DFT results

Compound & Space group & Method & Volume [Å³ per atom] & experiment \\
\hline
AlB2N3 & Cc & PBEsol & 8.9 & - \\
AgTlSe2 & I-4m2 & PBEsol & 23.8 & AgTlSe2 (P-31m): volume = 28.01 Å³/atom (diffraction) \\